HSE06 gives Se substituting for Te in CdHgSTe (R3m) (1 in 7) a computed widest band gap in the vicinity of the Fermi level of 0.275 eV and a computed energy gap between occupied and unoccupied states of 0.275 eV.
HSE06 gives the neutral Al vacancy (V$_\text{Al}$) (site 1 of 2) in Al$_4$PbBaTe$_8$ (No. 89) (cell size N$_{atoms}$ = 28) a computed widest band gap in the vicinity of the Fermi level of 1.833 eV, a computed energy gap between occupied and unoccupied states of 0.066 eV, a total magnetization of the cell of 1 Bohr magnetons and a maximum local spin moment of 0.079 Bohr magnetons.
r2SCAN gives neutral antisite B on the P sublattice (B$_\text{P}$) in B$_{12}$AsP (No. 160) (cell size N$_{atoms}$ = 56) a computed widest band gap in the vicinity of the Fermi level of 2.470 eV and a computed energy gap between occupied and unoccupied states of 0.000 eV.
PBE predicts that Ge replacing Al (Ge$_\text{Al}$) (site 1 of 2) in zinc aluminum selenide (No. 82) (substitution level 1/10) has a computed widest band gap in the vicinity of the Fermi level of 1.209 eV and a computed energy gap between occupied and unoccupied states of 0.092 eV. Measurements on undoped ZnAl2Se4 (I-4) find a band gap of 3.52 eV (13 K, optical energy gap).